PBE+D3(BJ) run on W3NbS7Se [Cm], +1% uniaxial strain parallel to [100] finished: average DOS within approximately ±0.4 eV of the Fermi level = 0.238 states/eV per atom, strain energy = 0.240 meV atom⁻¹, uniaxial stress (+ tensile, − compressive) = 0.608 GPa
PET-OMat-S (machine-learned potential) run on B2SbP [P-4m2] finished: bulk modulus K = 119 GPa
MACE-MPA-0 (machine-learned potential) run on WZrO5 [C2], C2 ordering finished: atomic volume = 15.1 Å^3/atom
MACE-MPA-0 (machine-learned potential) run on KNbO3 [P4mm], +0.75% biaxial strain in the (001) plane finished: strain energy = 1.332 meV atom⁻¹, average of the two in-plane principal stresses (tension taken as positive) = 2.079 GPa
PET-MAD-S 1.6+D3(BJ) (machine-learned potential) run on ordered Na0.5Li0.5SbF6 [R-3m] (remark: without LO-TO splitting) finished: maximum zone-center phonon frequency (no LO-TO splitting) = 709 cm⁻¹
CHGNet 0.3.0+D3(BJ) (machine-learned potential) run on SnHfSi2O8 [Pm], biaxially strained by +3% in the (001) plane finished: strain energy = 15.30 meV atom⁻¹, average of the two in-plane principal stresses (tension taken as positive) = 8.294 GPa
DFT (LDA) run on W2CrCN2 [Amm2] finished: calculated energy band gap = 0.00 eV
DFT-PBE run on Zn2MgO3 [P3m1] finished: bulk modulus K = 124 GPa
HSE06@PBE run on Sb2Se3, two-dimensional (2D) nanosheet finished: calculated energy band gap = 1.22 eV
DFT-PBE run on TiHf2O6 [Immm] finished: calculated energy band gap = 1.64 eV
DFT-PBE run on TaHfC2 [P4/mmm] finished: C33 = 638.5 GPa, C44 = 186.8 GPa, Poisson's ratio (Voigt–Reuss–Hill average) = 0.202, aggregate compressional wave velocity VP = 6.465 km s⁻¹, aggregate shear-wave velocity VS = 3.952 km s⁻¹, elastic-constant Debye temperature TD = 570.5 K
DFT-PBE run on SbNbC2 [P63mc] finished: ΔEf = 0.64 eV per atom
GW (G0W0@PBE) run on 4H-SiC [P63mc], +1.5% biaxial strain parallel to (0001), zero out-of-plane strain finished: calculated minimum direct energy gap = 4.277 eV; vs measured: unstrained SiC (3C, F-43m): smallest direct gap 6.0 eV (298 K)
PBEsol0 run on TlGeBrI2 [Cm], lattice fixed to that of CsGeBrI2 finished: calculated minimum direct energy gap = 1.997 eV
DFT-PBEsol run on In2Al3P5 [Imm2], +1% biaxial strain in the (100) plane finished: atomic volume = 22.6 Å^3/atom
DFT-PBEsol run on NbN [Fm-3m] finished: atomic volume = 10.5 Å^3/atom; vs measured: volume 10.57 Å³/atom (diffraction)
DFT-r2SCAN run on Si3GeSn2 [F222] finished: atomic volume = 20.0 Å^3/atom
PET-OMAD-S (machine-learned potential) run on BiSbSeTe2, sheet, +2% biaxial strain in its plane finished: lowest q = 0 optical phonon frequency ν_opt (minus sign if imaginary) = 38.22 cm⁻¹
DFT-PBEsol run on ZrBaO3 [P4mm], at p = 8 GPa finished: unit-cell edge length a = 4.129 Å, lattice parameter c = 4.129 Å, density = 6.524 g cm⁻³, average distance from each atom to its closest neighbor = 2.235 Å, average nearest-neighbor distance at the 6-coordinate Zr site = 2.064 Å; vs measured: ZrBaO3 (cubic, Pm-3m) at ambient pressure: density 6.26 g/cm³ (theoretical density)
SevenNet-l3i5 (machine-learned potential) run on ordered Mg0.5Hg0.5Se [P3m1], -2.25% [1-100] uniaxial strain, lateral dimensions fixed finished: strain energy = 2.950 meV atom⁻¹, uniaxial stress (+ tensile, − compressive) = -1.455 GPa
DFT-PBE run on C3Si5 [R3m] finished: atomic volume = 12.4 Å^3/atom
LAK run on Ir5Ce [P6/mmm] finished: average DOS within approximately ±0.2 eV of the Fermi level = 1.131 states/eV per atom
DFT-PBEsol run on MoNbMn2O8 [Pm] (remark: doubtful) finished: net spin moment = 0.62 μ_B/atom
DFT-PBEsol run on InAl2PAs2 [I-4m2], at 1 GPa finished: calculated minimum direct energy gap = 1.228 eV